formula & symmetry & case & method & remark & result & measured \\
\hline
manganese aluminate & I41/amd & - & r²SCAN+rVV10 & - & largest spin moment on one atom 3.930 μB & MnAl2O4 (cubic, Fd-3m): ordered moment 3.91 μB (for Mn, 4.2 K) \\
baddeleyite-type hafnium oxide(010) surface & - & 10.4 Å film & HSE06@PBE & - & ionization energy 4.89 eV & - \\
Sr4HfZrTi2O12 & I4/mmm & - & MACE-MPA-0 (machine-learned potential) & doubtful: the cell and its end members may not have kept one structure & energy of mixing from Sr2HfTiO6 and Sr2ZrTiO6 in the P4/mmm structure 0.291 meV/atom & - \\
chalcopyrite MgSiAs2 & I-42d & (110) surface, 8.4 Å film & HSEsol & - & calculated band gap 1.49 eV & bulk MgSiAs2 (I-42d): optical gap 1.83 eV (at an unstated temperature) \\
tungsten disulfide & P63/mmc & nanosheet, 1 layer & DFT (PBE) & - & ionization energy 5.69 eV & WS2 (R3m): ionisation energy 5.74 eV (film, 1 layer) \\
face-centered cubic aluminum & - & - & r2SCAN meta-GGA & - & bulk modulus 92 GPa & bulk modulus 72 GPa (298 K) \\
SiGe2N4(010) surface & P21/m & 6.0 Å film & DFT (PBEsol) & - & mean distance to the nearest neighbour 1.737 Å; distance between the film's outermost nuclei 5.128 Å; shortest distance between two atoms 1.634 Å & - \\
Tl2CdGeTe4(100) surface & I-42m & 8.3 Å film & r2SCAN meta-GGA & - & electron affinity 4.31 eV & - \\
Ag2CuSn(010) surface & P21/m & 9.1 Å film & DFT (PBEsol) & - & work function 4.60 eV & - \\
post-perovskite calcium iridate & - & - & DFT (PBEsol) & doubtful: it includes the strain energy of another functional's geometry & formation energy -1.78 eV per atom & - \\
AuCuSn2 & R3 & neutral Cu vacancy (site 3 of 3), 24-atom cell & DFT (PBE) & - & density of states within about 0.4 eV of the Fermi level 0.381 states/eV per atom & - \\
Ga2TeSe & R3m & nanosheet, 1 layer & HSE06@PBE & - & calculated band gap 1.92 eV & GaTe0.5Se0.5 (alloy, monoclinic, C2/m): band gap 1.8 eV (nanostructure, photoluminescence) \\
CdCoO2 & R-3m & - & r2SCAN meta-GGA & - & density of states within about 0.2 eV of the Fermi level 1.038 states/eV per atom; mean Fermi velocity 0.638 10⁵ m/s; spin polarisation near the Fermi level -98.97 %; largest spin moment on one atom 2.591 μB & - \\
HfSnZr2O8 & - & sheet & optB88-vdW & - & ionization energy 8.05 eV & - \\
Si3C & P3m1 & neutral Si vacancy (site 8 of 9), 36-atom cell & r2SCAN meta-GGA & - & mean outward shift of the defect site's first shell of neighbours -0.043 Å; largest shift of a host atom 2.133 Å & - \\
VCoSi(110) surface & F-43m & 7.7 Å film & r2SCAN meta-GGA & - & surface energy 2.95 J/m² & - \\